Simulation summary

PET-MAD-S 1.6 (machine-learned potential) run on cobalt monoboride (CoB) [Pnma, no. 62] finished: mean atomic volume = 7.5 A^3/atom; vs experiment: volume 7.86 Å³/atom (diffraction)
DFT (PBEsol) run on Ge₃S₃Sb₂Te₃ [Cm, no. 8] finished: mean atomic volume = 25.9 A^3/atom